DFT results

1. Hg2HfZrSi2 (space group P-3m1): PBE calculated density 10.57 g cm⁻³, mean nearest-neighbour (NN) spacing 2.804 Å, cell parameter a 4.633 Å, lattice parameter c 6.146 Å, average Hg-site bond length (3 nearest neighbors) 2.677 Å
2. Cu2GaAlTe4 (space group I-4): PET-OMat-S (machine-learned potential) V/N 28.1 Å^3/atom
3. MnPS3, 2D sheet, lattice fixed to that of MnPSe3: rSCAN magnetic moment 1.00 μB per atom
4. SnC (space group R3m): rev-vdW-DF2 E_form 1.21 eV per atom
5. Ga3Te2Se, sheet, +1.5% biaxial strain in its plane: PBE mean nearest-neighbour (NN) spacing 2.554 Å, thickness d from the bottommost to the topmost atom 5.250 Å, shortest center-to-vertex distance in the Se coordination polyhedron 2.492 Å, distance from Se to its farthest first-shell neighbor 2.574 Å
6. PtTiSi (space group F-43m), (001) plane strained biaxially by -2.4%: revPBE strain energy per atom 12.41 meV/atom, average of the two in-plane principal stresses (tension taken as positive) -4.801 GPa
7. GaIn3Se3S (space group P3m1), (0001) plane strained biaxially by -2.4%: PBE+rVV10L hole effective mass mh* harmonically averaged over directions 0.233 m_e
8. AlCu2ScO4 (space group P-3m1): LDA single-crystal elastic constant C44 27.48 GPa
9. PbAs2S4 (space group Pnma), -0.75% biaxial strain in the (010) plane: PET-OMat-S (machine-learned potential) V/N 23.5 Å^3/atom [experimental value: unstrained PbAs2S4 (Pnma): volume 23.16 Å³/atom (diffraction)]
10. SnGeN2 (space group Ima2), (001) plane strained biaxially by -2.25%: LDA hole effective mass mh* harmonically averaged over directions 0.610 m_e
11. WSiGe (space group P3212), +1.5% uniaxial strain along [0001], other dimensions held: PBEsol (remark: without LO-TO splitting) top zone-centre optical mode 340 1/cm
12. Hf3Ge3N8 (space group R3): PBEsol V/N 13.3 Å^3/atom
13. Fe3Ni5Pt8 (space group Amm2): PBEsol E_form -0.14 eV per atom
14. Ti3ZrN4 (space group Imma): LDA (remark: doubtful: it includes the strain energy of another functional's geometry) E_form -2.13 eV per atom
15. Al2GaN3 (space group P3m1): LDA (remark: doubtful) hole effective mass mh* harmonically averaged over directions 0.577 m_e
16. Ni3PdCo2 (space group P3m1), (0001) plane strained biaxially by -4.5%: PBEsol lattice strain Δd/d0 of the (0001) planes 2.911 %
17. Ti2BiNaO6 (space group P4mm): MACE-MPA-0 (machine-learned potential) V/N 13.6 Å^3/atom
18. GeSi2 (space group P-3m1), +2% biaxial strain in the (0001) plane: GFN1-xTB (tight binding) effective mass of electrons 0.32 m_e
19. Ba4SrZr5O15 (space group Cmmm), +2.25% biaxial strain in the (001) plane: PET-MAD-S 1.6 (machine-learned potential) strain energy per atom 15.16 meV/atom, average of the two in-plane principal stresses (tension taken as positive) 7.001 GPa
20. Zn2MgO3 (space group P3m1), P3m1 atomic arrangement with 17% mixed pairs: PBE energy per atom referenced to the P3m1-ordered phase with 33% unlike pairs 2.351 meV/atom
21. Hg4S2SeTe (space group P3m1), P3m1 atomic arrangement with 40% mixed pairs: PBE energy per atom referenced to the P3m1-ordered phase with 20% unlike pairs 0.273 meV/atom
22. NbHf4CrN6 (space group P-3m1): LDA magnetic moment 0.15 μB per atom
23. LaF3 (space group Pnma): PBEsol calculated lowest direct band-gap energy E_dir 6.227 eV [experimental value: LaF3 (P-3c1): band gap 9.7 eV]
24. Ba2FeNbO6 (space group P4/mmm), P4/mmm order with 67% unlike pairs: r2SCAN largest single-site spin moment (m_max) 4.127 μB, energy per atom referenced to the P4/mmm-ordered phase with 33% unlike pairs -11.87 meV/atom